DFT results

IrSiS (space group No. 14) by r2SCAN meta-GGA => lowest optical phonon at the zone centre (negative if imaginary) 118.6 cm⁻¹, mean lattice thermal conductivity at 300 K 30.22 W/(m K), mean lattice thermal conductivity at 300 K with a single isotope of each element 30.58 W/(m K)
MgCd2Hg2Se5 (space group No. 160) by r2SCAN meta-GGA => formation energy -0.7 eV/atom
AuCN (aurous cyanide) (space group No. 183) by rVV10 (remark: without LO-TO splitting) => highest zone-center phonon frequency 2205 cm-1; vs experimental value: highest zone-centre phonon 2236 cm⁻¹ (powder, infrared spectroscopy)
In2GaAl3Sb6 (space group No. 115) by PET-OMAD-S+D3(BJ) (machine-learned potential) => elastic constant C44 32.47 GPa, Poisson's ratio (Hill average) 0.297, Vickers hardness (empirical estimate) 3.686 GPa, longitudinal speed of sound in a polycrystal 4.039 km/s, transverse speed of sound in a polycrystal 2.171 km/s, elastic Debye temperature 233.1 K
Ba2CdBiAs (space group No. 36) by WC => calculated band gap 0.0 eV
CaAgZnSi2 (space group No. 119) by DFT-LDA => bulk modulus 90 GPa
Pd3PtAg4 (space group C222) by r2SCAN meta-GGA => formation energy -0.1 eV/atom
SO2 (space group P21), at 1.5 GPa by HSE06+D3 => calculated smallest direct gap 4.641 eV
CrIr3 (space group No. 221) by r2SCAN meta-GGA => lattice constant a 3.806 Å, density 18.94 g/cm³, mean distance to the nearest neighbour 2.691 Å, mean distance from Ir to its 12 nearest neighbours 2.691 Å; vs experimental value: a = 3.801 Å (α', ordered Cu3Au type)
TiNb2Co (space group No. 44) by r2SCAN meta-GGA => net magnetic moment 0.3 μB/atom
ScOCl (scandium oxide chloride) (space group No. 59) by r2SCAN+D3(BJ) => lattice constant a 3.459 Å, lattice constant b 3.941 Å, lattice constant c 8.099 Å, density 2.900 g/cm³, mean distance to the nearest neighbour 2.213 Å, mean distance from Sc to its 4 nearest neighbours 2.102 Å; vs experimental value: a = 3.465, b = 3.955, c = 8.178 Å (on the paper's own axes)
MoCdInF6 (space group No. 149) by DFT-LDA (remark: doubtful: it relaxed to a cell whose proportions differ from the given one's by over 8%) => volume 16 Å³/atom
Sn2Si3Ge3 (space group No. 6), under uniaxial strain of +2% in the [001] direction by HSE06 hybrid DFT => calculated band gap 0.4 eV
Sr2ZnSi3 (space group No. 8) by DFT (PBEsol) => calculated band gap 0.0 eV
Mo6IrCu (space group No. 200) by DFT (PBEsol) (remark: without LO-TO splitting) => highest zone-center phonon frequency 279 cm-1
Sc2Sb (space group No. 129) by BEEF-vdW => formation energy -0.7 eV/atom
TaW2MoP4 (space group Pmm2) by PET-MAD-S 1.6 (machine-learned potential) => shear modulus (Hill average) 120.8 GPa, Young's modulus (Hill average) 305.0 GPa, Poisson's ratio (Hill average) 0.263, longitudinal speed of sound in a polycrystal 5.899 km/s, transverse speed of sound in a polycrystal 3.347 km/s, elastic Debye temperature 451.3 K
Co5Pt (space group No. 65) by DFT (PBEsol) => longitudinal speed of sound in a polycrystal 5.767 km/s, transverse speed of sound in a polycrystal 3.113 km/s, elastic Debye temperature 461.1 K
Pd2CuSn (space group No. 139), (010) in-plane biaxial strain of -4.5% by HSE06 hybrid DFT => calculated band gap 0.0 eV
SrCdSn2O6 (space group R3) by r2SCAN+D3(BJ)-ATM => calculated band gap 2.4 eV
Ag2ZrF6 (space group No. 162) by r2SCAN+D3(BJ)-ATM => static dielectric constant 9
Hf2TaSe4Te2 (space group No. 156) by rVV10 => formation energy -0.9 eV/atom
hcp elemental iron, (11-20) in-plane biaxial strain of -0.75% by DFT-LDA (remark: without LO-TO splitting) => highest zone-center phonon frequency 366 cm-1
AlIn3S8 (space group No. 8) by HSE06+D3(BJ) => calculated smallest direct gap 1.936 eV